Simulation summary

1. dry ice (carbon dioxide): DFT-LDA V/N 12.2 Å^3/atom [observed: volume 14.82 Å³/atom (150 K, diffraction)]
2. PdIr₆Sn₄ (space group P3m1), with the lattice vectors of PdNi₆Sn₄: GAM average DOS within approximately ±0.4 eV of the Fermi level 0.573 states/eV per atom
3. Nb3WMo3 (space group Fmm2), -2.25% uniaxial strain along [010]: r²SCAN unit-cell parameter a 3.218 Å, b lattice parameter 4.437 Å, c-axis length 32.33 Å, theoretical density 10.79 g/cm3, mean distance to the closest neighbouring atom 2.736 Å, distance from niobium to the closest atom in its first coordination shell 2.741 Å
4. HfSn4S8Se2 (space group C2/m), +1.5% biaxial strain in the (001) plane: rev-vdW-DF2 strain energy per atom 2.331 meV atom⁻¹, half-trace of the in-plane stress tensor (compression negative) 1.069 GPa
5. titanium monosilicide (space group Cmmm), +1.5% uniaxial deformation along [001]: GGA-PBEsol average DOS within approximately ±0.2 eV of the Fermi level 0.533 states/eV per atom, average electron speed at the Fermi level 4.359 10⁵ m/s, strain energy per atom 1.666 meV atom⁻¹, uniaxial stress (tension positive) 2.636 GPa
6. Rh2Cu2Zn (space group R-3m): GGA-PBEsol single-crystal elastic constant C33 327.1 GPa, single-crystal elastic constant C44 64.70 GPa, isotropic Poisson ratio (VRH) 0.312, polycrystalline longitudinal sound velocity 5.419 km s⁻¹, transverse sound velocity v_t of the polycrystalline aggregate 2.831 km s⁻¹, Debye temperature (elastic) 403.9 K
7. TlSnSbBr₆ (space group P312), -3.6% (0001) biaxial strain: HSE out-of-plane strain normal to (0001) 6.115 %
8. Al₄N₂AsSb (space group P3m1), under 10 GPa pressure: GGA-PBEsol average DOS within approximately ±0.2 eV of the Fermi level 0.253 states/eV per atom
9. fluorite-type AuIn₂: HISS V/N 23.4 Å^3/atom [observed: volume 22.91 Å³/atom (diffraction)]
10. monoclinic benzene (C6H6) (space group P21/c), +3% biaxial strain in the (001) plane, other dimensions held: mTASK (remark: doubtful) hole conductivity effective mass (directional harmonic mean) 6.027 m0
11. La3In3Se2S4 (space group P1): GGA-PBEsol theoretical density 5.107 g/cm3, mean distance to the closest neighbouring atom 2.852 Å, unit-cell parameter a 7.278 Å, b lattice parameter 7.369 Å, c-axis length 7.616 Å, mean distance d_avg of the 6 nearest atoms from the La site 2.913 Å
12. RuPd4IrSi3 (space group Amm2): HSE formation energy per atom -0.68 eV/atom
13. Ni₃AgCuGa₃ (space group Pmm2), +1.5% biaxial strain parallel to (100), zero out-of-plane strain: r²SCAN average DOS within approximately ±0.2 eV of the Fermi level 0.480 states/eV per atom, strain energy per atom 5.310 meV atom⁻¹, half-trace of the in-plane stress tensor (compression negative) 4.256 GPa
14. PdNi₈CuSn₂ (space group P3m1): r2SCAN+rVV10 average DOS within approximately ±0.4 eV of the Fermi level 1.094 states/eV per atom
15. CdHfSi₂O₇ (space group C2): GW (G₀W₀@HSE06) calculated band gap E_g 6.43 eV
16. CrPd₉Au₂ (space group I4/mmm): GGA-PBEsol V/N 14.8 Å^3/atom